Simulation summary

With PBEsol+U, we obtain for tetragonal Li6CdO4 in P42/nmc, #137 (on the lattice of Li6ZnO4) a hole conductivity effective mass (directional harmonic mean) of 1.753 m_0. Calculations on trigonal Cd3SeTe2 in P3m1, #156 (-3.6% uniaxial strain along [0001], other dimensions held) with PET-MAD-S 1.6 (machine-learned potential) (remark: without LO-TO splitting) yield a highest Γ-point phonon frequency of 185 cm^-1. Calculations on rock-salt BiSe (at 2 GPa) with PET-OMat-S (machine-learned potential) yield a mean atomic volume of 28.5 Å3/atom. Experimentally, BiSe (Fm-3m) at ambient pressure has a volume of 26.87 Å³/atom (diffraction). With PBE, we obtain for trigonal YbCrMnBi2 in P3m1, #156 (+1% biaxial strain in the (0001) plane) (remark: 4f moments left out) a magnetic moment per atom of 0.10 μB/atom. With PBEsol, we obtain for monoclinic TaPtNi2Si4 in Pm, #6 a heat of formation of -0.42 eV per atom. With rev-vdW-DF2, we obtain for tetragonal CuSnO2 in P4mm, #99 (+0.5% biaxial strain in the (001) plane) a lattice constant a of 3.847 Å, a c-axis lattice parameter of 4.324 Å, a density ρ of 5.561 g/cm^3, a nearest-neighbor distance averaged over all atoms of 2.032 Å, a shortest Cu–X distance (X in the first shell) of 1.954 Å and a first-shell Cu bond distance (max.) of 1.954 Å. With PBEsol, we obtain for monoclinic GaAlO3 in C2/m a mean atomic volume of 10.1 Å3/atom. Calculations on orthorhombic NbWSi4 in Cmmm, #65 with PBEsol yield a density of states N(E) averaged over approximately EF ± 0.2 eV of 0.261 states/eV per atom. Calculations on rhombohedral ordered Ga0.25Al0.75P0.75As0.25 in R3m, #160 (+3% uniaxial strain along [0001]) with GFN1-xTB (tight binding) yield a mean atomic volume of 22.1 Å3/atom. Calculations on orthorhombic CsCdF2I in Pmmm, #47 (+1% biaxial strain in the (001) plane, other dimensions held) with PBE0@PBE yield a calculated Eg of 3.87 eV. With GW (G₀W₀@PBEsol), we obtain for inverse perovskite LiSrH3 in Pm-3m a calculated Eg of 3.49 eV. Calculations on YSc2In2N5 in R3m (R3m order with 25% unlike pairs) with PBEsol yield a density ρ of 6.433 g/cm^3 and a nearest-neighbor distance averaged over all atoms of 2.289 Å. With PBE, we obtain for orthorhombic WCrRuB2 in Pnnm, #58 a maximum site-projected spin moment of 0.410 Bohr magnetons. With SevenNet-l3i5 (machine-learned potential), we obtain for rhombohedral Hf3Mo3Sn2 in R32, #155 a C44 of 60.29 GPa, a Poisson's ratio (Voigt–Reuss–Hill average) of 0.357, an isotropic aggregate VP of 4.217 km/s, a polycrystalline transverse sound velocity of 1.987 km/s and a Debye characteristic temperature from elastic data of 249.8 K. Calculations on a two-dimensional crystal of ordered Sn0.5Ge0.5O (+2.4% uniaxial strain along a shortest lattice vector) with HSEsol yield a calculated Eg (direct) of 4.016 eV. With MACE-MPA-0+D3(BJ) (machine-learned potential), we obtain for CsLaAu4O8 in I-4 a lowest optical phonon frequency at Γ (imaginary shown as negative) of 83.71 cm^-1. Calculations on Cs2CaH2Cl2 in P4/mmm with SevenNet-l3i5+D3(BJ) (machine-learned potential) yield a mean atomic volume of 32.2 Å3/atom. With PBE+D3(BJ), we obtain for tetragonal CuBr in I41/amd, #141 a lowest optical phonon frequency at Γ (imaginary shown as negative) of -79.04 cm^-1. Calculations on cubic Ag in Im-3m, #229 with WC yield a density of states N(E) averaged over approximately EF ± 0.2 eV of 0.279 states/eV per atom and an average electron speed at the Fermi level of 13.76 10⁵ m/s. With PBE+D3(BJ), we obtain for trigonal ordered W0.5Mo0.5Se1.5Te0.5 in P3m1, #156 a mean atomic volume of 20.8 Å3/atom. With r2SCAN, we obtain for tetragonal TiNbO4 in I-4m2, #119 a density of states N(E) averaged over approximately EF ± 0.2 eV of 0.440 states/eV per atom, a spin polarisation in the vicinity of the Fermi level of 77.11 % and a maximum site-projected spin moment of 0.487 Bohr magnetons. With PBEsol, we obtain for CrNbSe4 in Cmmm a density ρ of 5.966 g/cm^3, a nearest-neighbor distance averaged over all atoms of 2.458 Å, a lattice constant a of 8.465 Å, a b of 8.610 Å, a c-axis lattice parameter of 3.519 Å and a mean distance between the selenium site and the 3 closest atoms of 2.493 Å. With SevenNet-l3i5 (machine-learned potential), we obtain for L21 YCu2In an isotropic aggregate VP of 3.998 km/s, a polycrystalline transverse sound velocity of 1.874 km/s and a Debye characteristic temperature from elastic data of 238.1 K. Calculations on CdMg3STe3 in Pmm2 with PBE yield an electron effective mass m* of 0.17 m_0.